{"formula": "CrVO4-type InPO4", "sg": "Cmcm", "xc": "r²SCAN+rVV10", "shear modulus [GPa]": 59, "Young's modulus [GPa]": 148}
{"formula": "LN-type ZnSnO3", "xc": "r²SCANh", "calculated least direct gap [eV]": 3.00, "density [g/cm³]": 6.93, "energy above competing phases [meV/atom]": 32, "measured": "band gap = 3.4 eV"}
{"formula": "Al1 Ni1 Ta4", "sg": "P4/nbm", "case": "(110) surface, nonmagnetic calculation", "xc": "r2SCAN meta-GGA", "surface energy [J/m²]": 2.76}
{"formula": "Bi1 Ca1 Se4 Y1", "sg": "P2/m", "xc": "r²SCAN+rVV10", "shear modulus [GPa]": 29, "Young's modulus [GPa]": 72}
{"formula": "C2 Hf1 N4", "sg": "Pbcn", "xc": "r²SCAN+rVV10", "depth of the self-trapped hole's level [eV]": 0.92, "hole self-trapping energy [eV]": 0.29}
{"formula": "B1 Cl2 Cs1 O3 Zn2", "sg": "R32", "xc": "HSE06 hybrid DFT", "calculated band gap [eV]": 5.57}
{"formula": "Ag1 Au3 In4 Te8", "sg": "P1", "xc": "r²SCAN+rVV10", "volume [Å³ per atom]": 32.9}
{"formula": "Bi4 In1 Te7", "sg": "P-3m1", "xc": "DFT (PBEsol)", "shear modulus [GPa]": 17, "Young's modulus [GPa]": 43}
{"formula": "Ag1 Co1 O4 P1", "sg": "P-1", "xc": "r²SCAN+U", "magnetic moment [μB per atom]": 0.00}
{"formula": "Co3InSnS2", "sg": "R-3m", "case": "(0001) surface, no spin", "xc": "r²SCAN+rVV10", "work function [eV]": 4.68}
{"formula": "Hf4 N1", "sg": "C2/m", "xc": "r2SCAN meta-GGA", "density [g/cm³]": 13.16, "energy above competing phases [meV/atom]": -1, "cohesive energy [eV/atom]": 6.89, "states at Fermi level [per eV per atom]": 0.42}
{"formula": "K2CaH4", "sg": "I4/mmm", "xc": "an optimally tuned hybrid (PBE-based)", "calculated excess of the least direct gap over the band gap, by the optimally tuned hybrid [eV]": 0.08, "tuned share of exact exchange at short range [%]": 45.2, "spread of the Wannier function that it's tuned on [Å²]": 1.80}
{"formula": "Al1 O5 Si1 Y1", "sg": "Pbam", "xc": "an estimate of Ce³⁺'s light (r²SCAN+U ΔSCF and a learned potential's force constants)", "estimated Stokes shift of Ce³⁺ [eV]": 0.21, "estimated width of each of Ce³⁺'s two emission bands at 300 K [meV]": 203}
{"formula": "Cs4AuCl3", "sg": "P4/mmm", "case": "(104) surface", "xc": "r²SCAN+rVV10", "remark": "on (104), next to Au", "energy of H2's fragments side by side in the try's functional [eV]": -0.42}
{"formula": "La1 Pd1 Sb2", "sg": "P4/nmm", "case": "(112) surface", "xc": "r²SCAN+rVV10", "work function [eV]": 4.04}
{"formula": "Fe5Ge2", "sg": "R-3m", "xc": "r2SCAN meta-GGA", "bulk modulus [GPa]": 145}
{"formula": "Cd2GeSe4", "sg": "I-4", "xc": "r²SCAN+rVV10", "volume [Å³ per atom]": 26.4}
{"formula": "KAsBr4", "sg": "C2/c", "xc": "HSE06 hybrid DFT", "calculated least direct gap [eV]": 3.55, "calculated band gap with spin-orbit coupling [eV]": 3.48}
{"formula": "S4 Te1 Tl2", "sg": "P2_1/c", "xc": "r²SCAN+rVV10", "hole mass in the lightest direction [mₑ]": 0.74, "hole mass in the heaviest direction [mₑ]": 3.90, "distance from the holes' edge to the other spin's [eV]": 0.00, "holes' distance to the next band at their edge [eV]": 0.08}
{"formula": "D022 HfAl3", "xc": "r²SCAN+rVV10", "shear modulus [GPa]": 95, "Young's modulus [GPa]": 224}
{"formula": "Nb4VS8", "sg": "P63/mmc", "xc": "r2SCAN meta-GGA", "volume [Å³ per atom]": 18.2}
{"formula": "HoFe6Ge6", "sg": "Cmcm", "xc": "r2SCAN meta-GGA", "density [g/cm³]": 8.42, "energy above competing phases [meV/atom]": -5, "states at Fermi level [per eV per atom]": 0.35}
{"formula": "Al3 Ca3 N5", "sg": "P-1", "xc": "r2SCAN meta-GGA", "electronic permittivity by r2SCAN": 4.80}
{"formula": "Co1 Fe4 Ga2", "sg": "R-3m", "xc": "r2SCAN meta-GGA", "volume [Å³ per atom]": 12.1}